Simulation summary

Crystal, Symmetry, System, Method, Remark, Result, observed
Sn₄P₅N₃, R3, -, LDA, -, density of states within about 0.4 eV of the Fermi energy 0.263 states/eV per atom, -
Co₂Ag₃Ru₃, Amm2, -, LDA, -, magnetic moment 0.1 μB per atom, -
UHg2, P6/mmm, -, LDA, -, formation energy 0.1 eV/atom, formation enthalpy = -3.9 kcal/mol
Ba₂CaTcO₆, I4/m, -, r2SCAN, -, density of states within about 0.2 eV of the Fermi energy 0.560 states/eV per atom, -
MgB₁₂, -, two-dimensional structure, r2SCAN, -, formation energy 0.9 eV/atom, -
BaRh₂Bi₂, I4/mmm, -, LDA (VWN), -, density of states within about 0.2 eV of the Fermi energy 1.002 states/eV per atom, -
PdHgF6, R-3, -, r2SCAN, -, electron band mass 2.73 mₑ, -
MgBeCd₂Te₄, P3m1, -, r2SCAN, -, lowest zone-center optical phonon frequency (negative if imaginary) 23.74 1/cm, -
Sr₂Au₃AlPb₄, P4̄m2, -, LDA, doubtful: it includes the strain energy of another functional's geometry, formation energy -0.4 eV/atom, -
Sn₂PtS₃Se₃, P3m1, "ε_[11̄00] = +1%, uniaxial", HSE06+D3, -, calculated minimum direct energy gap 1.949 eV; elastic strain energy 0.887 meV atom⁻¹; uniaxial stress (tension positive) 1.253 GPa, -
2H-CuAlO₂, P6₃/mmc, "ε_[112̄0] = +0.8%, uniaxial", r²SCAN+D3(BJ), doubtful, hole eff. mass (directional harmonic avg.) 8.976 mₑ, "unstrained CuAlO2 (delafossite 3R, R-3m): hole mass = 0.6 m_e (single crystal, in the basal plane, 300 K, ARPES)"
MnGa₄, Im3̄m, (110) in-plane biaxial strain of +1%, MVS, not the ground state, density of states within about 0.2 eV of the Fermi energy 0.374 states/eV per atom; spin polarisation of the electronic states near the Fermi level 73.30 %; highest spin magnetic moment among all atomic sites 1.137 μB, "MnGa4 (Im-3m): ordered moment = 0.8 μB (for Mn, at 1.5 K, by neutron powder diffraction, on a polycrystal)"
ordered W₀.₅Mo₀.₅N, P6̄m2, constrained to the NbMoN₂ lattice, TM, -, density of states within about 0.2 eV of the Fermi energy 0.547 states/eV per atom; Fermi-surface average of v_F 5.949 10⁵ m/s, -
hexagonal ZnTiO₃, -, "ε_[0001] = +1%, uniaxial", PBEsol, -, hole eff. mass (directional harmonic avg.) 1.393 mₑ; elastic strain energy 0.566 meV atom⁻¹; uniaxial stress (tension positive) 2.064 GPa, -
Cu₂SiSe₄, I4̄2m, -, PBEsol+DMFT, -, max. long-lived d moment (PM state) 0.025 μB; largest instantaneous d-shell magnetic moment 0.434 μB; quasiparticle mass enhancement 1.010, -
Pb₄GeSe₅, I4, -, PBEsol, -, cell volume per atom 27 Å3/atom, -